Computed values

FeIrSrB2 in No. 119 was studied in DFT (r2SCAN), where its magnetization M equals 0.2 Bohr magnetons per atom.

LiScTe2 in P-3m1 was studied in GAM, where its average volume per atom equals 28 Å³/atom.

Lu4Ba3O9 in No. 146 (applied [1-100]–[0001] shear of +0.75%) was studied in HISS+SOC, where its calculated E_g^dir equals 5.694 eV. Experimentally, unstrained Lu4Ba3O9 (R3) has a band gap of 5.64 eV (powder, diffuse reflectance).

trilithium tantalate (Li3TaO4) in No. 12 (biaxially strained by +1% in the (001) plane) was studied in DFT (r2SCAN), where its longest center-to-vertex distance in the O coordination polyhedron equals 2.419 Å and its lattice strain perpendicular to the (001) planes equals -0.460 %.

Within r2SCAN0, Ca3BN3 in No. 123 is found to have a calculated E_g^dir of 2.262 eV.

Within optB88-vdW, ordered BaSe0.25S0.5Te0.25 in No. 47 is found to have an average volume per atom of 37 Å³/atom.

Within DFT (LDA), RbAlTe2 in C2/c is found to have a calculated E_g^dir of 2.254 eV.

RhMnCaP2 in No. 119 (ε_[100] = +1%, uniaxial) was studied in DFT (r2SCAN) (remark: without LO-TO splitting), where its maximum zone-center phonon frequency (no LO-TO splitting) equals 391 cm-1.

Within HSE06+BSE, BeAg2Br4 in I-42m is found to have an E_b^exc of the direct-exciton ground state of 0.497 eV, a lowest optically allowed excitonic transition energy of 3.310 eV and a refractive index at λ = 589 nm from the Bethe–Salpeter equation of 2.014.

Within MACE-MPA-0 (machine-learned potential), Ga2PdRu in No. 225 is found to have an average volume per atom of 14 Å³/atom.

Al5N2P2Sb in No. 160 (using the Ga5N2P2Sb cell parameters) was studied in PET-OMat-S (machine-learned potential) (remark: without LO-TO splitting), where its maximum zone-center phonon frequency (no LO-TO splitting) equals 680 cm-1.

BaNa2SiS4 in No. 121 was studied in DFT (r2SCAN), where its average volume per atom equals 25 Å³/atom.

MnP-type nickel monogermanide (under uniaxial strain of +3% in the [010] direction, other dimensions fixed) was studied in SevenNet-0 (machine-learned potential), where its E_strain equals 6.120 meV/atom and its uniaxial normal stress (compression negative) equals 4.723 GPa.

Within DFT-PBEsol, CdZn3S2Se2 in Amm2 is found to have a direction-averaged hole mass m_h (harmonic mean) of 0.296 m₀, a G_H of 25.85 GPa, a polycrystalline Young's modulus (Hill) of 68.66 GPa, a polycrystalline Poisson's ratio ν (Hill average) of 0.328, a polycrystalline longitudinal sound velocity of 4.498 km s⁻¹ and a transverse acoustic velocity v_T in polycrystalline form of 2.277 km s⁻¹.

Within HSE06+BSE, tetragonal magnesium dihydride (pressurized to 4.5 GPa) is found to have an E_b^exc of the direct-exciton ground state of 0.573 eV, a lowest optically allowed excitonic transition energy of 5.647 eV and a refractive index at λ = 589 nm from the Bethe–Salpeter equation of 2.206. Measurements on MgH2 (alpha, rutile type, P42/mnm) at ambient pressure find a refractive index of 1.96 (at 589.3 nm, along c, optical measurement).

Within hybrid DFT (HSE06), Au2In in Cmcm is found to have a formation energy from the elements of -0.1 eV atom⁻¹.

Within DFT (r2SCAN), GaYCO in No. 166 (remark: without LO-TO splitting) is found to have a maximum zone-center phonon frequency (no LO-TO splitting) of 667 cm-1.

SnCdTe2 in No. 166 was studied in DFT-PBEsol, where its room-temperature resistivity equals 74 μΩ-cm.

Within DFT (LDA), ordered Si0.5Ge0.5 in No. 194 is found to have an average volume per atom of 17 Å³/atom.

Within DFT (r2SCAN), Sc4YLa3Sb4 in No. 107 is found to have a lowest zone-center optical phonon frequency (negative if imaginary) of 75.90 cm-1.

Within HISS, delafossite copper(I) aluminate in No. 166 is found to have a calculated band-gap energy of 4.4 eV.

ordered Ga0.25Al0.75N in No. 215 (biaxially strained by -0.75% in the (111) plane) was studied in PET-OMAD-S+D3(BJ) (machine-learned potential), where its E_strain equals 1.733 meV/atom and its avg. in-plane stress (+ = tension) equals -3.575 GPa.

Within DFT (r2SCAN), Pd4Se in No. 114 (remark: without LO-TO splitting) is found to have a maximum zone-center phonon frequency (no LO-TO splitting) of 218 cm-1.

Within HSEsol, CdAlSiN3 in P21 (+1.5% biaxial strain in the (100) plane) is found to have a calculated E_g^dir of 4.078 eV, an E_strain of 6.178 meV/atom and an avg. in-plane stress (+ = tension) of 5.899 GPa.

Within DFT-PBEsol, Mo2TiCN2 in No. 156 (remark: without LO-TO splitting) is found to have a maximum zone-center phonon frequency (no LO-TO splitting) of 733 cm-1.

Within DFT (r2SCAN), ordered InP0.25As0.25Sb0.5 in No. 38 is found to have an average volume per atom of 31 Å³/atom.

Cd2MgS2Se in No. 119 was studied in DFT (r2SCAN), where its lowest zone-center optical phonon frequency (negative if imaginary) equals 45.55 cm-1, its κ_l,avg (300 K) equals 7.118 W/m-K, its in-plane (⊥ c) lattice thermal conductivity at 300 K equals 7.988 W/m-K and its mean phonon thermal conductivity κ_ph at 300 K, excluding phonon-isotope scattering equals 7.299 W/m-K.

Within HSEsol, GaIn2P2Sb in No. 119 (pressurized to 1 GPa) is found to have a calculated E_g^dir of 0.767 eV.

Within DFT-PBEsol, wurtzite InSb in P63mc (+4.5% shear strain between [0001] and [1-100]) (remark: without LO-TO splitting) is found to have a maximum zone-center phonon frequency (no LO-TO splitting) of 175 cm-1. Experimentally, unstrained InSb (F-43m) has a highest zone-centre phonon of 184.8 cm⁻¹.

Within DFT (r2SCAN), Y6C2NO3 in No. 12 is found to have an average distance between N and its 6 nearest neighbours of 2.432 Å and an average distance between C and its 6 nearest neighbours of 2.435 Å.

ordered MgMo0.5W0.5Se4 in No. 5 was studied in rVV10, where its calculated band-gap energy equals 0.0 eV.

Within BEEF-vdW, V4Pt in C2/m is found to have an average volume per atom of 14 Å³/atom.